Computed values

Q: What does r2SCAN+rVV10 give for pyrite-type MgTe2 (space group Pa-3)?
A: The volume per atom is 29.1 A^3/atom.
Experimentally, it has a volume of 28.89 Å³/atom (diffraction).

Task: estimate the r2SCAN+D4 result for monoclinic N2S3O (space group #4).
Answer: volume per atom 19.1 A^3/atom

Task: estimate the DFT (PBEsol) result for rhombohedral Li2BaPbF6 (space group #146).
Answer: volume per atom 12.3 A^3/atom

Q: What does r2SCAN meta-GGA give for LiYSiO4 (space group Cc)?
A: The volume per atom is 11.1 A^3/atom.

Task: estimate the r2SCAN+U result for orthorhombic BaCrF4 (space group #36).
Answer: volume per atom 15.3 A^3/atom

Q: What does DFT (PBE) give for monoclinic LaAsOS2 (space group #14)?
A: The volume per atom is 23.3 A^3/atom.

Task: estimate the DFT (PBE) result for tetragonal LiMnTe2 (space group #122).
Answer: volume per atom 30.4 A^3/atom

Task: estimate the HSE06 hybrid DFT result for orthorhombic lithium aluminum tetrafluoride (LiAlF4) (space group #30).
Answer: volume per atom 9.7 A^3/atom